DFT results

[PBEsol] Mg3CuGa3Ge2 in P-62m, #189: bulk modulus K = 70 GPa
[r2SCAN+rVV10] L12 VPt3, [001] axis strained uniaxially by -1.5%: magnetization M = 0.33 μ_B/atom; vs experiment: unstrained VPt3 (Cu3Au type, Pm-3m): saturation moment per atom 0.0253 μB (atomically ordered)
[PBEsol] CoPt7 in I4/mmm, #139: formation energy from the elements = -0.03 eV/atom
[PBEsol] CsAuS in Cmcm, #63: bulk modulus K = 14 GPa
[LDA] Mn2RuC6As6 in P-31m, #162 (remark: doubtful: it includes the strain energy of another functional's geometry): formation energy from the elements = 1.57 eV/atom
[HSE12] Ga3In2Bi5 in I-4m2: D(E) averaged from about 0.2 eV below to about 0.2 eV above EF = 0.024 states/eV per atom
[PBEsol] Ti2InC MAX phase, (10-10) plane strained biaxially by +3.6%: dimensionless electron–phonon coupling λel-ph = 0.138, mean free path le of conduction electrons at 300 K = 15.73 nm
[r2SCAN] ScCu2Ga in P4/mmm, #123: cell volume per atom = 15.1 Å³ per atom; vs experiment: ScCu2Ga (Fm-3m): volume 14.59 Å³/atom (diffraction)